First-principles data

Measurements on W (Im-3m) find a bulk modulus of 323.2 GPa (300 K). When body-centered cubic W is calculated with DFT-LDA, the bulk modulus is 337 GPa.

We ran DFT (PBE) on TaMoN2 (space group C2/m) (-2.4% uniaxial strain along [010]) and found that its lattice constant a is 12.66 Å, its lattice constant b is 2.840 Å, its lattice constant c is 7.697 Å, its density is 12.17 g/cm³, its mean distance to the nearest neighbour is 2.188 Å and its shortest distance from Ta to its first shell of neighbours is 2.180 Å.

We ran SevenNet-0 (machine-learned potential) on Zr3GeO8 (space group R-3m) and found that its formation energy is -2.73 eV per atom.

When corderoite (Hg3S2Cl2) (space group I213) (at 1 GPa) is calculated with PET-OMAD-S (machine-learned potential), the lowest optical phonon at the zone centre (negative if imaginary) is 26.07 cm⁻¹.

When Sr<sub>2</sub>CaFeO<sub>4</sub> (space group Pmmm) is calculated with r2SCAN meta-GGA, the net magnetic moment is 0.49 μB per atom.

When Na<sub>3</sub>CaYSe<sub>4</sub> (space group P-43m) is calculated with DFT (PBE), the volume is 31.4 Å³ per atom.

When LaSe (Fm-3m) is measured, the Debye temperature is 231 K (calorimetric, low-temperature specific heat). When rock-salt LaSe (space group Fm-3m) is calculated with DFT (PBEsol), the elastic constant C44 is 16.47 GPa, the Poisson's ratio (Hill average) is 0.305, the longitudinal speed of sound in a polycrystal is 4.337 km/s, the transverse speed of sound in a polycrystal is 2.299 km/s and the elastic Debye temperature is 254.1 K.

When AuSbTe<sub>2</sub> (space group R3m) is calculated with DFT (PBE), the volume is 27.8 Å³ per atom.